LAK gives Pd2AuBi4 intermetallic (R-3m, No. 166) (P = 3 GPa) a DOS within ~0.2 eV of EF of 0.351 states/eV per atom.
DFT (PBEsol) gives Cu2ZnSiSSe3 (Cm, No. 8) (Cm site ordering, fraction of unlike pairs = 67%) a volume of 20.0 A^3/atom.
Experiment gives unstrained Mn3Sn (P63/mmc) a band gap of 0 eV (a metal, no gap). DFT (PBEsol) predicts that Mn3Sn intermetallic (Fm-3m, No. 225) (-4.5% uniaxial deformation along [001], cell otherwise fixed) (remark: not the ground state; doubtful) has a calculated band gap Eg of 0.00 eV.
r2SCAN+D3(BJ) gives ordered SnS0.5Se1.5 (Cm, No. 8) (Cm site ordering, fraction of unlike pairs = 46%) a configurational energy relative to the ordered Cm structure containing 50% unlike pairs of 0.107 meV/atom.
DFT (PBEsol) predicts that MgMnSn2O6 (R3) has a formation energy of -1.84 eV atom⁻¹.
DFT (PBEsol) predicts that TiAlB4 (P6/mmm) (+3% biaxial strain in the (11-20) plane) has a volume of 8.9 A^3/atom.
rVV10 predicts that titanium niobium tin sulfide (Ti2NbSnS8) (P2/m, No. 10) has a compression modulus of 41 GPa.
MGGAC predicts that Cd2PbSe2Te (P3m1, No. 156) has a directionally averaged hole effective mass (harmonic mean) of 0.527 m_e and a median optical transition energy of 4.706 eV.
revTPSS predicts that Sn3PbO8 (Pm) has a volume of 12.3 A^3/atom.
Experimentally, SnSe (Fm-3m) has a volume of 27.27 Å³/atom (diffraction). DFT (r2SCAN) gives tin selenide (SnSe) (P6_3/mmc, No. 194) a volume of 27.6 A^3/atom.
PET-OMat-S (machine-learned potential) predicts that Mg3Y2Co2 intermetallic (Cmmm, No. 65) has a lowest ω_opt(Γ) (< 0 if imaginary) of 93.87 cm-1.
DFT (r2SCAN) predicts that Ir4CoAl5 intermetallic (P4/mmm, No. 123) has a formation energy of -0.98 eV atom⁻¹.
DFT (PBEsol) predicts that Ti3MoIr2 intermetallic (P-3m1, No. 164) has a volumetric mass density of 11.80 g/cm^3, an average nearest-neighbor distance ⟨dNN⟩ of 2.628 angstrom, a lattice parameter a of 4.362 angstrom, a unit cell dimension c of 10.66 angstrom and an average distance from the Ir site to the atoms in its nearest-neighbour shell of 2.815 angstrom.
hybrid DFT (HSE06) gives FeGa2 (Fddd) (on the lattice of FeAl2) a calculated Eg^dir of 1.181 eV.
DFT (PBEsol) predicts that Sr2AgAl (P21/m) has a DOS within ~0.2 eV of EF of 0.759 states/eV per atom, a G_VRH of 9.87 GPa, an aggregate Young's modulus Y (VRH) of 26.68 GPa, a ν_VRH of 0.351, a polycrystalline longitudinal sound velocity of 3.248 km s⁻¹ and a polycrystalline transverse sound velocity of 1.556 km s⁻¹.
DFT (PBEsol) gives Nb2CrFe3 intermetallic (P6_3/mmc, No. 194) (uniaxial strain ∥ [0001]: +2.4%) a mean transverse strain ε_trans of -0.646 %.
DFT (r2SCAN) predicts that Al7N2P5 (I-4m2) has a formation energy of -0.79 eV atom⁻¹.
DFT-LDA gives C10H6Tl2F4N4 (C2/m, No. 12) (P = 4 GPa) (remark: doubtful) a directionally averaged hole effective mass (harmonic mean) of 2.028 m_e.
Experimentally, Pt2Si3 (P63/mmc) has a = 3.841, c = 11.924 Å (film, X-ray diffraction). DFT (r2SCAN) gives platinum silicide (Pt2Si3) (P6_3/mmc, No. 194) (under biaxial strain of +2% in the (10-10) plane) a unit cell dimension c of 12.26 angstrom, a volumetric mass density of 9.727 g/cm^3, an average nearest-neighbor distance ⟨dNN⟩ of 2.471 angstrom, a minimum first-shell distance around Pt of 2.428 angstrom, a d_max from Pt to its first coordination shell of 2.765 angstrom and a strain perpendicular to the (10-10) plane of -2.139 %.
hybrid DFT (HSE06) gives cesium tungsten oxide (Cs4WO5) (I4, No. 79) a lattice parameter a of 8.854 angstrom, a unit cell dimension c of 6.124 angstrom, a volumetric mass density of 5.503 g/cm^3 and an average nearest-neighbor distance ⟨dNN⟩ of 2.255 angstrom.
MACE-MPA-0 (machine-learned potential) gives uranium palladium antimonide (UPdSb) (P6_3/mmc, No. 194) a lowest ω_opt(Γ) (< 0 if imaginary) of -33.54 cm-1.
Experiment gives unstrained Cs2SiF6 (Fm-3m) a volume of 19.52 Å³/atom (diffraction). DFT (PBEsol) predicts that Cs2SiF6 (Fm-3m, No. 225) (under biaxial strain of -2% in the (111) plane) has a volume of 18.9 A^3/atom.
OFR2 gives Na2InGaSe4 (I-4) a volume of 27.9 A^3/atom.
r2SCAN+D3(BJ) gives InGa7Se7S (P3m1, No. 156) (P = 4.5 GPa) a ΔV/V0 of -9.719 %.